MEAM (force field) gives Fe5Al3 (Im-3m) (+1% biaxial strain in the (001) plane) a V/N of 12.5 A^3/atom.
r2SCAN gives a two-dimensional structure of ordered BiOCl0.5Br0.5 (both in-plane lattice constants changed by +2%) a lowest zone-centre optic mode frequency (negative when imaginary) of 33.33 1/cm.
r2SCAN predicts that TlPbSbBr6 (P312, No. 149) has a theoretical band gap Eg of 2.48 eV.
HSE06 gives Pd7Ag (Fm-3m) a ν (Hill average) of 0.414, a speed of sound (longitudinal, polycrystalline) of 4.141 km/s, a transverse wave speed cT in a polycrystalline solid of 1.587 km/s and a ΘD (elastic) of 216.1 K.
HSE06 predicts that ScAgSe2 (P-421m) has a theoretical band gap Eg of 1.47 eV.
r2SCAN gives Ga3Al5PAs7 (R3m) (remark: doubtful) a CBM effective mass of 0.12 mₑ.
r2SCAN gives SnGeSi2O8 (P3) a formation enthalpy of -2.29 eV/atom.
r2SCAN predicts that MoCr4Mg (F-43m, No. 216) has a theoretical band gap Eg of 0.00 eV.
N12 predicts that Ba2SrAl2SnSe9 (P-3m1, No. 164) has an electronic density of states near the Fermi level (within about 0.4 eV) of 0.584 states/eV per atom.
vdW-DF2 gives Hf2PdNi3Al2 (P3m1, No. 156) (uniaxial [11-20] strain of -1.5%, laterally clamped) an electronic density of states near the Fermi level (within about 0.2 eV) of 0.605 states/eV per atom.
HSE06 predicts that AcLaTl2Te3Se (P1, No. 1) has a volumetric mass density of 6.718 g/cc, an average nearest-neighbour interatomic distance of 3.221 angstrom, a lattice constant a of 9.344 angstrom, a b lattice parameter of 9.347 angstrom and a lattice parameter c of 9.716 angstrom.
r2SCAN+D3(BJ)-ATM predicts that dibarium trisilicate (P2_1, No. 4) (under biaxial strain of +1.5% in the (001) plane) (remark: without LO-TO splitting) has an ω_max(Γ) of 1164 1/cm.
Measurements on unstrained Ag2GeS3 (Cmc21) find a smallest direct gap of 2.13 eV (powder, UV-vis diffuse reflectance). MN15 gives Ag2GeS3 (Cc, No. 9) (under biaxial strain of +1.5% in the (001) plane) a theoretical direct band gap of 3.115 eV.
PET-OMat-S (machine-learned potential) predicts that Fe7Co2Al3 (C2/m, No. 12) has a lowest zone-centre optic mode frequency (negative when imaginary) of 102.6 1/cm.
PBEsol predicts that ZnBH5 (C2/c) has a formation enthalpy of 0.05 eV/atom.
r2SCAN gives MoPtAgAl (F-43m, No. 216) a V/N of 15.7 A^3/atom.